Calculated properties

L12 Fe3Pt (Pm-3m) was studied in PBEsol, where its formation energy equals 0.0 eV per atom.
orthorhombic Ca3PN (Pnma, #62) was studied in r2SCAN, where its average volume per atom equals 21 A^3/atom. Experimentally, Ca3PN (Pm-3m) has a volume of 21.16 Å³/atom (diffraction).
Within PBE, monoclinic PbHfF7 (Pm, #6) is found to have an average volume per atom of 17 A^3/atom.
Within optB86b-vdW, BaBi2Sb (P3121) is found to have a ρ of 8.68 g/cm3, an E_hull (compound itself excluded from the hull) of 37 meV atom⁻¹ and a DOS at the Fermi level of 0.59 per eV per atom.
cubic Cs2KRhF6 (Fm-3m, #225) was studied in r2SCAN, where its formation energy equals -2.7 eV per atom.
monoclinic La3Sn2Si (C2/c, #15) was studied in r2SCAN, where its average volume per atom equals 30 A^3/atom.
tetragonal Ba7MnHgGe (P4/nmm, #129) was studied in r2SCAN, where its magnetization M equals 0.0 μB per atom.
tetragonal LiCoAlF6 (P42nm, #102) was studied in r2SCAN+U, where its formation energy equals -3.2 eV per atom.
Within r2SCAN, Zr2BS MAX phase is found to have a magnetization M of 0.0 μB per atom.
hexagonal TlLuSe2 (P63/mmc, #194) was studied in r2SCAN, where its average volume per atom equals 28 A^3/atom.
monoclinic CsReI2Cl2 (C2/c, #15) was studied in r2SCAN, where its magnetization M equals 0.0 μB per atom.
Within PBE, cubic Cs4Ag3F12 (Im-3, #204) is found to have an average volume per atom of 21 A^3/atom.